[r2SCAN] CdHfSi2O7 in C2, monoclinic (remark: doubtful: it includes the strain energy of another functional's geometry): formation energy = -3.00 eV/atom
[LDA] Nb4RuAlC2 in P-3m1: formation energy = -0.48 eV/atom
[MS2] Rb2YTe2F in Cmmm, orthorhombic (remark: doubtful: it includes the strain energy of another functional's geometry): formation energy = -1.64 eV/atom
[LAK] HgZnSe2 in P3m1, trigonal (remark: doubtful: it includes the strain energy of another functional's geometry): formation energy = -0.42 eV/atom
[PBEsol] TiIr2NbO8 in Imm2: formation energy = -1.91 eV/atom
[PBEsol] Ba2Hf2Bi3Br3 in P-6m2, hexagonal: formation energy = -0.99 eV/atom
[PBEsol] YScO3 in R3c: formation energy = -3.63 eV/atom
[PBE] ZnWF6 in R-3: formation energy = -2.21 eV/atom
[LDA] CaSnH4 in P-6m2, hexagonal: formation energy = -0.16 eV/atom
[PBEsol+D3(BJ)] BaSi6N8 in Imm2, orthorhombic: formation energy = -1.50 eV/atom
[PET-MAD-S 1.6 (machine-learned potential)] ScNbSe4 in P-6m2, hexagonal (remark: doubtful: it includes the strain energy of another functional's geometry): formation energy = -1.06 eV/atom
[r2SCAN] SnGeS2 in R-3m, rhombohedral: formation energy = -0.27 eV/atom
[MACE-MPA-0 (machine-learned potential)] tetragonal BaFe2As2: formation energy = -0.53 eV/atom
[optB88-vdW] W3MoSe2Te6 in Pm, monoclinic (remark: doubtful: it includes the strain energy of another functional's geometry): formation energy = -0.13 eV/atom
[SevenNet-0 (machine-learned potential)] ZrSe2 in P63/mmc (remark: doubtful: it includes the strain energy of another functional's geometry): formation energy = -1.26 eV/atom
[PBEsol+D3(BJ)] BaCaSn2O6 in P4/mmm, tetragonal (remark: doubtful: it includes the strain energy of another functional's geometry): formation energy = -2.38 eV/atom
[SevenNet-l3i5 (machine-learned potential)] TiTaNbSi6 in P2, monoclinic: formation energy = -0.53 eV/atom
[PET-OMat-S (machine-learned potential)] HfTaZrN3 in P3m1, trigonal: formation energy = -1.53 eV/atom
[PBEsol] rock-salt InP: formation energy = -0.04 eV/atom; vs lab value: InP (sphalerite, F-43m): formation enthalpy = -22 kcal/mol (298 K)
[PBE+rVV10L] HfNbN2 in Pmmn (remark: doubtful: it includes the strain energy of another functional's geometry): formation energy = -1.47 eV/atom
[rVV10] Pb5C4Ge in R3m (remark: doubtful: it includes the strain energy of another functional's geometry): formation energy = 1.26 eV/atom
[SevenNet-0 (machine-learned potential)] Pt2SSe3 in C2/m, monoclinic (remark: doubtful: it includes the strain energy of another functional's geometry): formation energy = -0.34 eV/atom
[PET-OMAD-S (machine-learned potential)] GaB2N2Sb in Cm, monoclinic: formation energy = -0.43 eV/atom
[PBE+D3(BJ)] LuPO4 in P6422, hexagonal (remark: doubtful: it includes the strain energy of another functional's geometry): formation energy = -2.92 eV/atom; vs lab value: LuPO4 (I41/amd): formation enthalpy = -1956 kJ/mol, or -3.378 eV/atom (powder, 298.15 K, oxide-melt solution calorimetry)
[SevenNet-0 (machine-learned potential)] Sc2Ga2SiO8 in C2/m, monoclinic: formation energy = -2.68 eV/atom
[LDA] Sc2Ni2N3Cl3 in P-6m2, hexagonal (remark: doubtful: it includes the strain energy of another functional's geometry): formation energy = -0.86 eV/atom
[PBEsol] InS in I4/mcm, tetragonal: formation energy = -0.45 eV/atom; vs lab value: InS (Pnnm): formation enthalpy = -33 kcal/mol (298 K)
[r2SCAN] TiWCSi in R3m: formation energy = -0.35 eV/atom
[optB88-vdW] 6H-ZnS in P63mc, started as P63mc (form 2): formation energy = -0.95 eV/atom; vs lab value: ZnS (F-43m): formation enthalpy = -206.1 kJ/mol
[r2SCAN] Ga10P8SbAs in Pm, monoclinic (remark: doubtful: it includes the strain energy of another functional's geometry): formation energy = -0.44 eV/atom
[PBE+D3(BJ)] InGaPBi in R3m: formation energy = -0.07 eV/atom
[PET-OMAD-S (machine-learned potential)] Mg5LaY4 in P4/mmm, tetragonal: formation energy = -0.11 eV/atom